formula & symmetry & system & functional & remark & calculated band gap [eV] & measured \\
\hline
Al2Mg3N4 & C2/c & (100) plane strained biaxially by +3% & DFT (PBEsol) & - & 2.35 & - \\
monoclinic hafnia & P21/c & - & HSE06@PBE & - & 5.89 & band gap = 6.0 eV (monoclinic, approximate) \\
rutile TiO2 & P42/mnm & +1.2% biaxial strain in the (100) plane & GLLB-SC & - & 3.82 & unstrained TiO2 (rutile, P42/mnm): band gap = 3.0 eV (bulk) \\
Ni7Pt & C2/m & - & DFT (r2SCAN) & - & 0.00 & - \\
indium(III) sulfide (In2S3) & R-3 & - & B3LYP & - & 1.91 & In2S3 (β, I41/amd): band gap = 2.0 eV (direct) \\
GeIn2O7Si & Cm & (001)-plane biaxial strain: +3.6%, cell clamped out of plane & DFT (PBE) & - & 1.59 & - \\
C8Si7Sn & R3m & uniaxially strained by +1% along [11-20] & PBEsol+D3(BJ) & doubtful: the gap is so narrow that the bands may be crossed or inverted & 0.14 & - \\
Ge6SiO8 & P63mc & - & DFT (PBEsol) & - & 2.68 & - \\
Al2InN4Sc & P3m1 & - & DFT (PBE) & - & 1.66 & - \\
Cd4S3Te & P3m1 & (0001) plane strained biaxially by -1.2% & DFT-LDA & - & 0.00 & - \\
Mg3S8Zn5 & Pm & (100) plane strained biaxially by -1% & HSE06@PBE & - & 3.56 & - \\
silicon-I & - & - & hybrid DFT (HSE06) & - & 1.33 & band gap = 1.14 eV (undoped) \\
orthorhombic perovskite sodium antimonate & - & optimized starting from the Pna2_1 phase & DFT (r2SCAN) & - & 2.06 & NaSbO3 (ilmenite, R-3): band gap = 3.6 eV \\
cubic gallium(III) arsenide & - & pressure: 3 GPa & GW (G0W0 from PBE) & - & 1.35 & GaAs (zincblende, F-43m) at ambient pressure: band gap = 1.43 eV \\
C2SiSn & P63mc & uniaxially strained by -0.75% along [11-20] & DFT (PBEsol) & - & 1.48 & - \\
CoNi2O6W & R3 & - & LAK & - & 0.00 & - \\
PTO (PbTiO3) & Pm-3m & pressure: 8 GPa & DFT (PBEsol) & - & 1.52 & - \\
willemite-II silicon nitride & - & (111) plane strained biaxially by -1.5% & GFN1-xTB (tight binding) & - & 4.61 & unstrained Si3N4 (amorphous): band gap = 5.0 eV (stoichiometric) \\
zinc-blende gallium antimonide & - & (001) plane strained biaxially by +3% & vdW-DF2 & - & 0.00 & unstrained GaSb (zincblende, F-43m): band gap = 0.7 eV (300 K) \\
gahnite (zinc aluminate) & - & (001) plane strained biaxially by +1.2% & DFT-LDA & - & 4.09 & - \\
scandium mononitride (ScN) & P63mc & keeping the InN lattice & DFT-LDA & - & 2.70 & unstrained ScN (Fm-3m): band gap = 0.9 eV \\
magnesium tantalate (MgTa2O6) & P42/mnm & uniaxially strained by +1.2% along [001] & HSE06@PBE & - & 4.80 & MgTa2O6 (P42/mnm): optical gap = 4.28 eV (at an unstated temperature, from the absorption edge in transmission, on a single crystal) \\
PbSiC2 & R3m & - & PBE0@PBE & - & 2.01 & - \\
Mn3NSn & Pm-3m & keeping the Mn3GaN lattice & hybrid DFT (HSE06) & - & 0.00 & - \\